DFT results

Be4OS3 (Amm2) by r2SCAN+rVV10 => direction-averaged hole mass m_h (harmonic mean) 0.547 mₑ
intermetallic Mn2FeIn (F-43m) by MACE-MPA-0 (machine-learned potential) (remark: not the ground state) => bulk modulus 101 GPa
intermetallic NiCu2 (C2/m) by SevenNet-0 (machine-learned potential) => lowest Γ-point phonon frequency excluding acoustic modes (imaginary reported as negative) 115.7 cm^-1
MgSe3Te2Zn4 (Cm), +2% equibiaxial strain in (001), other strain components zero by DFT (r2SCAN) => average nearest-neighbor distance 2.532 Å, minimum first-shell coordination distance d_min of Zn 2.477 Å, longest center-to-vertex distance in the Zn coordination polyhedron 2.696 Å
WPd2 (Immm), +1% biaxial strain in the (001) plane by HSEsol => lowest Γ-point phonon frequency excluding acoustic modes (imaginary reported as negative) 117.6 cm^-1
CN (Pnnm), ε_[010] = -1%, uniaxial by hybrid DFT (HSE06) => unit cell dimension a 3.924 Å, b-axis length 5.210 Å, unit-cell edge length c 2.358 Å, density 3.586 g/cm^3, average nearest-neighbor distance 1.422 Å, minimum first-shell coordination distance d_min of C 1.422 Å [experimental value: CN (Pnnm): a = 3.935 Å (single crystal, synchrotron single-crystal XRD, on the paper's own axes)]
fluorite-type NiSi2 by DFT-PBEsol => resistivity ρ at 300 K 11 micro-ohm cm [experimental value: resistivity 50 μΩ cm]
intermetallic YAg (P63/mmc) by DFT-PBEsol => average DOS within approximately ±0.2 eV of the Fermi level 0.921 states/eV per atom, G_H 8.36 GPa, E_Hill 24.01 GPa, c11 64.19 GPa, c12 62.17 GPa, c13 61.81 GPa